- Ta3PbS6 in P6_3/mcm: DFT-LDA atomic volume 20.6 Å^3/atom
- InAlNSb in P3m1: PBE+D3(BJ) lowest zone-center optical phonon frequency (negative if imaginary) 60.21 1/cm
- CoMn3B2 in Fmm2: MACE-MPA-0 (machine-learned potential) Voigt–Reuss–Hill shear modulus 163.7 GPa, aggregate Young's modulus Y (VRH) 394.6 GPa
- ordered InTe0.5Se0.5 in R3m, -1.5% biaxial strain in the (0001) plane: PBE+D3(BJ) calculated minimum direct energy gap 0.272 eV
- ordered Mg0.2Hg0.8S in I-4m2: GGA-PBE atomic volume 26.4 Å^3/atom
- TiTe2, 2D sheet: r²SCAN vacuum work function 4.96 eV
- ZrTa3Nb4N8 in P3m1, at 9 GPa: MACE-MPA-0 (machine-learned potential) atomic volume 10.7 Å^3/atom
- zinc-blende SiC, +1% biaxial strain in the (111) plane: DFT-LDA calculated band-gap energy 1.24 eV; vs expt.: unstrained SiC (3C, F-43m): band gap = 2.42 eV (indirect, cryogenic temperature)
- InFeO3 in P6_3/mmc, -3% biaxial strain in the (0001) plane, other dimensions held: GGA-PBEsol electronic density of states near the Fermi level (within about 0.2 eV) 0.612 states/eV per atom, spin polarization near the Fermi level -84.09 %, maximum spin magnetic moment on a single atom 2.226 Bohr magnetons, energy relative to the unstrained structure 29.02 meV atom⁻¹, average in-plane stress (σ_xx + σ_yy)/2 (tensile > 0) -14.43 GPa
- TaWCN in Cm, +1.5% uniaxial strain along [010]: GGA-PBEsol calculated band-gap energy 0.00 eV
- RbNaCO3 in P3m1, -1.5% uniaxial strain along [0001]: PET-OMAD-S (machine-learned potential) atomic volume 15.6 Å^3/atom
- Ba2Zn3As2O2 in I4/mmm: GGA-PBEsol formation energy -1.32 eV per atom
- orthorhombic PtGe, +2.25% biaxial strain in the (001) plane: DFT-LDA electronic density of states near the Fermi level (within about 0.2 eV) 0.246 states/eV per atom, energy relative to the unstrained structure 11.35 meV atom⁻¹, average in-plane stress (σ_xx + σ_yy)/2 (tensile > 0) 5.021 GPa
- Hf4CN3 in R-3m, +3% uniaxial strain along [0001], other dimensions held: GGA-PBEsol electronic density of states near the Fermi level (within about 0.2 eV) 0.275 states/eV per atom, stress along the uniaxial loading direction (positive for tension) 13.44 GPa
- TiTaAl4 in Amm2: r²SCAN electronic density of states near the Fermi level (within about 0.2 eV) 0.519 states/eV per atom
- ZnPbSeTe in P3m1: GGA-PBE formation energy -0.39 eV per atom
- InAuPdSn in P3m1, on the lattice of InAuNiSn: DFT-LDA calculated band-gap energy 0.00 eV
- ordered ZnS0.5Te0.5 in P3m1, -0.75% uniaxial strain along [1-100]: HSE06@PBE calculated band-gap energy 1.04 eV; vs expt.: unstrained ZnS0.5Te0.5 (alloy): band gap = 2.36 eV
- Y3MnAu5 in R-3: GGA-PBE unit cell dimension a 8.552 Å, cell length c 18.21 Å; vs expt.: a = 8.49, c = 18.144 Å (293 K, diffraction)
- ordered Zr0.25Hf0.75O2 in C222: GGA-PBEsol atomic volume 13.9 Å^3/atom
- Co2ZrSnH6 in Amm2, no spin: GGA-PBE unit cell dimension a 4.568 Å, b lattice parameter 3.432 Å, cell length c 11.26 Å, density 6.282 g/cc, mean nearest-neighbor separation 1.736 Å
- CoAl in Pm-3m, on the lattice of IrAl: GGA-PBEsol net magnetic moment μ 0.00 Bohr magnetons per atom
- zinc-blende AlAs in F-43m, +1.5% uniaxial strain along [111]: GFN1-xTB (tight binding) (remark: without LO-TO splitting) highest phonon wavenumber at q = 0 (without LO–TO splitting) 335 1/cm; vs expt.: unstrained AlAs (zinc blende, F-43m): highest zone-centre phonon = 363 cm⁻¹ (Raman)
- tetragonal ZrO2: PET-OMat-S+D3(BJ) (machine-learned potential) Voigt–Reuss–Hill shear modulus 74.85 GPa, aggregate Young's modulus Y (VRH) 197.3 GPa, C11 364.7 GPa, C12 212.8 GPa, C13 60.47 GPa, C33 286.1 GPa; vs expt.: Young's modulus = 205 GPa (298 K, partially stabilised with 3 mol% Y2O3); ZrO2 (monoclinic, P21/c): shear modulus = 97 GPa (polycrystal, extrapolated to zero porosity)
- Li2NbBiO6 in R3: HSE06@PBE calculated minimum direct energy gap 3.110 eV
- AlB2-type YB2, +2% biaxial strain in the (0001) plane: DFT-LDA lowest zone-center optical phonon frequency (negative if imaginary) 359.2 1/cm
- Pt3Ga7 in Im-3m: DFT-LDA (remark: doubtful) electronic density of states near the Fermi level (within about 0.4 eV) 0.278 states/eV per atom
- GaB5N3P3 in P-6m2, at 1.5 GPa: rev-vdW-DF2 conduction-band effective mass 0.36 mₑ
- Li2IrMoO6 in R-3: GGA-PBE electronic density of states near the Fermi level (within about 0.2 eV) 0.479 states/eV per atom, spin polarization near the Fermi level -65.72 %, maximum spin magnetic moment on a single atom 0.571 Bohr magnetons
- monoclinic GaAlO3, +2.4% biaxial strain in the (010) plane: GLLB-SC hole effective mass (harmonic mean over directions) 5.980 mₑ
- LaYO3 in P3m1, at 7.5 GPa: PET-OMat-S (machine-learned potential) lowest zone-center optical phonon frequency (negative if imaginary) 123.8 1/cm
- wurtzite MgO in P63mc, at 4.5 GPa: GGA-PBEsol conduction-band effective mass 0.35 mₑ